HISS run on lanthanum(III) selenide (La2Se3) [#11] finished: calculated smallest direct gap = 2.494 eV; vs expt.: La2Se3 (I-43d): band gap = 2.3 eV
rSCAN run on Al2YSc3N6 [#164] finished: calculated smallest direct gap = 1.483 eV
HSE06 run on TiZnBaSe4 [#125] finished: calculated smallest direct gap = 3.036 eV
HSE06 run on PbNa2Cl4 [#65] finished: calculated smallest direct gap = 4.843 eV
HSE06 run on LiO [P-6m2] finished: calculated smallest direct gap = 4.319 eV; vs expt.: LiO (P63/mmc): optical gap = 3.0 eV (powder, 295 K, UV/Vis diffuse reflectance)
TASK run on ordered Mg0.75Zn0.25S [#166] finished: calculated smallest direct gap = 3.711 eV
mBEEF run on hexagonal La2O3 [P-3m1], +1.5% uniaxial strain along [1-100] finished: calculated smallest direct gap = 4.555 eV; vs expt.: La2O3 (C-form, Ia-3): optical gap = 5.6 eV (film, onset of strong absorption, UV absorption edge)
PBEsol+SOC run on TaCs3Se2Po2 [#42] finished: calculated smallest direct gap = 1.331 eV
vdW-DF2 run on AuPS2 [#6], +2% biaxial strain in the (100) plane finished: calculated smallest direct gap = 0.549 eV
r²SCAN0 run on Ga3PAs2 [#44], on the lattice of Al3PAs2 finished: calculated smallest direct gap = 2.567 eV
HSE06 run on Si [C2/m], +4.5% biaxial strain in the (001) plane, other dimensions held finished: calculated smallest direct gap = 0.844 eV; vs expt.: unstrained Si (Fd-3m): smallest direct gap = 3.4 eV (300 K)
HSE06 run on LiAuRb2Se2 [#12] finished: calculated smallest direct gap = 2.827 eV, hole mass (harmonic mean over directions) = 1.239 m_e